{"formula": "V5B2As", "sg": "I4/mcm", "xc": "DFT-PBE", "maximum spin magnetic moment on a single atom [Bohr magnetons]": 0.000}
{"formula": "MoReS2Se2", "sg": "P-6m2", "case": "-1% uniaxial strain along [1-100]", "xc": "PBE+D3(BJ)", "average transverse strain [%]": 0.215}
{"formula": "InSbSe₂Te", "sg": "R3m", "xc": "HSE06@PBE", "calculated Eg [eV]": 0.5}
{"formula": "LiPtAgGa", "sg": "F-43m", "xc": "DFT-PBEsol", "remark": "without LO-TO splitting", "highest optical phonon frequency at Γ [cm-1]": 360}
{"formula": "GeSnS₂Se₂", "case": "2D form", "xc": "DFT-HSE06", "EA [eV]": 5.4}
{"formula": "PtAg", "sg": "P-6m2", "xc": "DFT-r2SCAN", "density of states N(E) averaged over approximately EF ± 0.2 eV [states/eV per atom]": 0.376, "⟨vF⟩ [10⁵ m/s]": 9.109}
{"formula": "MgCd₂Se₃", "sg": "Cmc2₁", "xc": "DFT-PBEsol", "calculated Eg [eV]": 1.2}
{"formula": "Ga₃AlAs₄", "sg": "P-4m2", "case": "+2% biaxial strain parallel to (001), zero out-of-plane strain", "xc": "DFT-PBEsol", "lowest ω_opt(Γ) (< 0 if imaginary) [cm-1]": 66.06}
{"formula": "corundum-type gallium oxide", "xc": "DFT-PBE", "formation energy [eV/atom]": -1.8, "measured": "Ga2O3 (monoclinic, C2/m): formation enthalpy = -1089.1 kJ/mol (298 K)"}
{"formula": "MgZn₃O₄", "sg": "Cm", "case": "+4.5% biaxial strain parallel to (001), zero out-of-plane strain", "xc": "PW91", "conduction-band effective mass [mₑ]": 0.18}
{"formula": "Ge₃Si", "sg": "P3m1", "case": "[1-100], [0001] shear strain component = +5.4%", "xc": "optB86b-vdW", "strain energy per atom [meV/atom]": 7.702, "shear stress τ [GPa]": 2.009}
{"formula": "NaCl-type silver fluoride", "xc": "DFT-PBE", "volume per atom [Å³/atom]": 16, "measured": "volume = 14.89 Å³/atom (diffraction)"}
{"formula": "chromium disulfide", "case": "2D form", "xc": "HSEsol", "calculated minimum direct band gap [eV]": 1.413}
{"formula": "Sr₃PCl₃", "sg": "Pm-3m", "case": "same cell size and shape as Ca₃PCl₃", "xc": "GW (G0W0@PBE)", "calculated minimum direct band gap [eV]": 1.930}
{"formula": "AuIn", "sg": "P4/mmm", "case": "initial space group Cmmm", "xc": "DFT-PBEsol", "formation energy [eV/atom]": -0.1, "measured": "AuIn (phase not stated): formation enthalpy = -10.8 kcal/mol (298.15 K)"}
{"formula": "CuSn5O6", "sg": "P4mm", "case": "+2.4% biaxial strain in the (001) plane", "xc": "rev-vdW-DF2", "lattice parameter a [angstrom]": 3.934, "c-axis length [angstrom]": 13.61, "density [g cm⁻³]": 5.940, "nearest-neighbor distance averaged over all atoms [angstrom]": 2.197, "shortest bond length from O to its first coordination sphere [angstrom]": 1.990, "longest O bond length in the first coordination shell [angstrom]": 2.288}